Simulation summary

At the PBE+D3(BJ) level, Be4TeS7 (F-43m) (remark: doubtful) shows a density of states within about 0.4 eV of the Fermi level of 0.497 states/eV per atom.

According to PBEsol, beta-Cu2P2O7 (C2/m) (-1% biaxial strain in the (100) plane) (remark: not the ground state) has a net moment of 0.17 μB/atom.

According to SevenNet-0 (machine-learned potential), HfTiCu2Ge2 (I4mm, #107) (+3.6% (110) biaxial strain) has an energy relative to the unstrained cell of 22.53 meV/atom and a mean in-plane stress, positive in tension of 6.345 GPa.

According to PBEsol, zinc sulfide (ZnS) (P6_3mc, #186) (-1% (0001) biaxial strain) has a theoretical band gap of 2.11 eV. As measured, unstrained ZnS (zinc blende, F-43m) has a band gap of 3.7 eV.

At the PBEsol level, B1 cerium monocarbide shows a density of states within about 0.2 eV of the Fermi level of 0.892 states/eV per atom and a mean Fermi velocity of 3.025 10⁵ m/s.

According to MACE-MPA-0 (machine-learned potential), WReS3Se (P3m1, #156) (remark: doubtful: it includes the strain energy of another functional's geometry) has an energy of formation of -0.47 eV/atom.

According to MEAM (force field), manganese (Mn) (Fm-3m, #225) (P = 6 GPa) has an enthalpy relative to the bcc structure of -8.170 meV/atom.

According to LDA, ScGe2SbSe5 (P3m1) has a theoretical band gap of 0.57 eV.

At the MACE-MPA-0 (machine-learned potential) level, Co3Au3PdZn (P4mm, #99) shows a bulk modulus of 153 GPa.

At the PBE level, BST50 (BaSrTi2O6) (Amm2, #38) (remark: doubtful) shows a hole mass (harmonic mean over directions) of 1.226 m_e.

At the PET-OMAD-S (machine-learned potential) level, InGa2AlSb4 (Pm, #6) shows a shear modulus (Hill average) of 25.48 GPa, a Young's modulus (Hill average) of 64.98 GPa, a Poisson's ratio (Hill average) of 0.275, a Vickers hardness (empirical estimate) of 3.847 GPa, a longitudinal speed of sound in a polycrystal of 3.940 km/s and a transverse speed of sound in a polycrystal of 2.194 km/s.

According to PBE, γ-zirconium monohydride has a density of states within about 0.2 eV of the Fermi level of 0.544 states/eV per atom and a mean Fermi velocity of 3.519 10⁵ m/s.

At the rigid-ion Morse (force field) level, Mg2Zn5O7 (R3m) (+1% biaxial strain in the (10-10) plane, other dimensions held) shows an energy relative to the unstrained cell of 2.288 meV/atom and a mean in-plane stress, positive in tension of 3.038 GPa.

At the PBEsol level, SrAl2HfO6 (R32) shows a lowest optical phonon at the zone centre (negative if imaginary) of -227.6 cm⁻¹.

According to PBE, Sn2PbSi5 (Pm) (+3.6% biaxial strain in the (001) plane) has a density of states within about 0.2 eV of the Fermi level of 0.055 states/eV per atom, an energy relative to the unstrained cell of 25.48 meV/atom and a mean in-plane stress, positive in tension of 4.038 GPa.

At the PBEsol level, CuZr (Cm) (+1.5% biaxial strain in the (010) plane) shows a lattice constant a of 6.532 Å, a lattice constant b of 8.042 Å, a lattice constant c of 5.381 Å, a density of 7.505 g/cm³, a mean distance to the nearest neighbour of 2.606 Å and a shortest distance from Zr to its first shell of neighbours of 2.677 Å. When unstrained CuZr (amorphous, metallic glass) is measured, the density is 7.33 g/cm³.

According to PET-OMat-S (machine-learned potential), Hf2N2S (P6_3/mmc, #194) (-1.5% (0001) biaxial strain) has a volume of 14.0 Å³/atom.

According to PBEsol, Mg5HgSTe2Se3 (Cm) (+2.4% biaxial strain in the (100) plane) has a lattice constant a of 15.47 Å, a lattice constant b of 4.419 Å, a lattice constant c of 10.47 Å, a density of 4.094 g/cm³, a mean distance to the nearest neighbour of 2.598 Å and a shortest distance from S to its first shell of neighbours of 2.496 Å.

At the PET-OMat-S (machine-learned potential) level, FeMn2CSi (P4/mmm, #123) shows a bulk modulus of 219 GPa.

According to PBE, Pt2Cu (I4/mmm) has a volume of 14.4 Å³/atom.

At the PBEsol level, FePtNi (P3m1, #156) (-1% (0001) biaxial strain) shows a volume of 12.4 Å³/atom.

At the GFN1-xTB (tight binding) level, anatase (titanium dioxide) ((110) biaxial strain, ε_∥ = -3%, ε_⊥ = 0) (remark: without LO-TO splitting) shows a top optical phonon of 617 cm-1. Experiment gives unstrained TiO2 (anatase, I41/amd) a highest zone-centre phonon of 639 cm⁻¹ (powder, Raman).

According to PET-MAD-S 1.6 (machine-learned potential), MgCdTe2 (R3m, #160) has an energy of formation of -0.84 eV/atom.

At the PBE level, PdNiSi2 (P21/m) (+3% biaxial strain in the (001) plane) shows a density of states within about 0.2 eV of the Fermi level of 0.301 states/eV per atom, an energy relative to the unstrained cell of 16.36 meV/atom and a mean in-plane stress, positive in tension of 5.880 GPa.